First-principles data

[vdW-DF3-opt2] Mo5Ge3 (space group P63/mcm): net magnetization = 0.00 μB per atom
[PBE] rock-salt LiCl (space group Fm-3m): E_f = -1.84 eV per atom; vs measured: formation enthalpy -409 kJ/mol, or -2.12 eV/atom (298 K, thermochemical tables)
[PBE+D3] filled skutterudite CeRu4Sb12: E_f = -0.35 eV per atom
[DD-r2SCANH with r2SCAN's spin-orbit coupling] α-InCl (space group P213), on the r2SCAN structure: computed electronic band gap = 3.22 eV
[B3LYP] CaTe2O5 (space group P21/c): mean atomic volume = 18.6 Å^3/atom; vs measured: volume 16.87 Å³/atom (293 K, diffraction)
[HSE06] chrysoberyl (BeAl2O4): computed electronic band gap = 8.34 eV; vs measured: band gap 9.0 eV (approximate value)
[PBE0] gamma-LiAlO2: a-axis lattice constant = 5.168 angstrom, lattice parameter c = 6.234 angstrom; vs measured: a = 5.159, c = 6.27 Å (345 K, diffraction)
[B3LYP] Ba2B10O17 (space group P-1) (remark: it relaxed far from the starting structure): mean atomic volume = 11.3 Å^3/atom; vs measured: volume 10.64 Å³/atom (296 K, diffraction)
[r2SCAN+D3] hematite (Fe2O3): a-axis lattice constant = 4.999 angstrom, lattice parameter c = 13.725 angstrom; vs measured: a = 5.036, c = 13.749 Å (hematite (alpha, corundum structure))
[r2SCAN+rVV10] rock-salt FeO: mean atomic volume = 9.5 Å^3/atom; vs measured: volume 10.12 Å³/atom (298 K, diffraction)
[B3LYP] rutile MgF2 (space group P42/mnm) (remark: the highest polar mode's): TO phonon frequency at Γ = 436 cm^-1
[r2SCAN+rVV10] Ca2CuO3 (space group Immm): E_f = -2.47 eV per atom